Simulation summary

At the LAK ΔSCF on r²SCAN geometries level, an O atom (neighbours Zn at 1.90 Å (which has 4 O), Zn at 1.97 Å (5 O), In at 2.11 Å (6 O), Zn at 2.26 Å (5 O)) in amorphous InGaZnO4 (a-InGaZnO4) (defect-free, melt-quenched sample 3) (remark: not checked against measurements; a learned potential made the glass) shows an O 1s core-level shift (CLS) from the mean O binding energy in the pristine film of -0.78 eV.

At the transition-state theory on r²SCAN+rVV10 level, the reaction MoO2Cl2 → MoO2Cl* + Cl* at a full inhibitor layer of trimethoxy(propyl)silane (bound by Si(nPr)(OMe)3 → SiC5H13O2* + CH2O* + ½ H2; 2.0 per nm²) on clean Mo(110) (in-plane cell area 1.54 nm², pressure of the gas 10 Pa) (remark: not checked against measurements; from a constrained structure, not a true saddle; the adsorbed precursor is ionized, so this holds only at about one per cell; the inhibitors move aside, over an unknown barrier; the product can fall back, so it assumes a further step that takes 1 s; the top may be a constrained point on the way into the layer; with estimated vibrations) shows a log10 of the net rate per site in s⁻¹ at 250 °C, ignoring competing reactions of 3.7, a log10 of the net rate per site in s⁻¹ at 400 °C, ignoring competing reactions of 2.9 and a log10 of the net rate per site in s⁻¹ at 550 °C, ignoring competing reactions of 1.6.

According to r²SCAN+rVV10, the reaction Mo(cht)(CO)3 → Mo(cht)(CO)2* + CO (Mo(cht)(CO)3 = tricarbonyl(cycloheptatriene)molybdenum) on amorphous Si3N4 film surface with NH2 and NH site densities of 4.3 and 4.3 nm⁻², respectively (supercell area of 1.16 nm²) (remark: one patch of a glass that a learned potential made; the slab has a lower form) has a Mo–N separation at the saddle point for the bond that forms of 2.40 Å, a dTS(Mo–C) of the bond cleaved in the reaction of 2.65 Å, a lower limit on the imaginary-mode wavenumber at the TS of 100 1/cm and a ZPE correction to the transition-state energy, relative to the separated reactants of -0.01 eV.

According to DFT (r2SCAN), Au on Si's site next to C on Si's site in diamond cubic Si [Fd-3m] (net spin 1 μB at charge 0 and 2 μB at charge -1) (remark: the spin is unsure; such values missed their lab check) has a 0 K emission peak width (FWHM) for capture of a CBM electron by the 0 charge state of 0.10 eV and an emission bandwidth at 0 K for hole capture by a center of charge -1 of 0.04 eV.

According to r²SCAN on r²SCAN+rVV10 geometries, a surface Si atom (bonded to 3 Co and 3 Si, and to C of the adsorbate; level with the adsorbate-free surface's top heavy atom; one of 2 alike) beside reacted AlEt3 (split into C2H5Al (on Co and Si) and 2 × C2H5 (on Si)) on clean CoSi2(111) with the surface stacking sequence Si/Co/Si (coverage 0.91 × 10¹⁴ cm⁻²) (remark: other products may be lower) has an initial-state Bader charge of Si (no core hole) of 1.00 e and a final-state partial charge on Si from Bader analysis, including the charge of the core hole of -0.07 e.

Experiment gives LiAg2Al (Fm-3m) a = 6.316 Å (diffraction). At the DFT (PBEsol) level, LiAg2Al [Fm-3m] shows a cell length a of 6.238 Å.

At the r²SCAN+rVV10 level, bare tetragonal W2N(001), of the β-Mo2N type (in the lower form that is left once adsorbed atomic Cl is removed) (remark: the surface is metastable, as it has a lower form) shows an electron work function of 3.81 eV.

At the ωB97X-D3(BJ) level, the gas-phase reaction Hf(N(CH3)2)4 + cyclo[NHSiH2NHSiH2] → Hf(cyclo[NSiH2NHSiH2])(N(CH3)2)3 + HN(CH3)2 (second reactant: a molecular model of a silazane ring of two Si; surface modeled: silicon nitride) shows a Hf-N bond length in the first product (bond formed by the reaction) of 2.07 Å, a MBO(Hf–N) for the new bond in the first product of 0.97, a Hirshfeld charge of Hf in the first product of 0.72 e, a new H–N bond length in the second product of 1.01 Å and a MBO of the newly formed H–N bond in product 2 of 0.98.

At the r²SCAN+rVV10 level, the reaction F(g) → F(surface) on initially bare Ge(100), with buckled dimers (p(2×2)), after adsorbing 3.1 F per nm² (1.28 nm² cell) (remark: this method missed its lab check on metals) shows a mean differential reaction energy over the range from zero to this coverage of -4.64 eV.

According to ωB97M-V//r²SCAN+rVV10, 1,3-dimethylimidazol-2-ylidene adsorbed on amorphous Si2N2O with 1.7 NH2, 3.4 OH and 3.4 NH per nm² (coverage 0.85 × 10¹⁴ cm⁻², molecular state) (remark: not checked against measurements; one small patch, and a learned potential made the glass; the surface is metastable, as it has a lower form) has an E_slab+ads − E_slab − E_ads,free of -1.00 eV.

According to RPBE on r²SCAN geometries, the coherent twin on (111) whose composition plane is a cation layer in titanium(III) nitride (TiN) [Fm-3m, cubic] (remark: not checked against measurements) has a fault energy per unit area of 388 mJ/m².

According to a collision-limit estimate on PBE0-D3(BJ), the gas-phase reaction ScBr3 → ScBr2 + Br (remark: not checked against measurements) has a log10 of an upper bound on the high-pressure rate constant in s⁻¹ at 200 °C of -29.6, a log10 of an upper bound on the high-pressure rate constant in s⁻¹ at 300 °C of -21.4 and a log10 of an upper bound on the high-pressure rate constant in s⁻¹ at 400 °C of -15.7.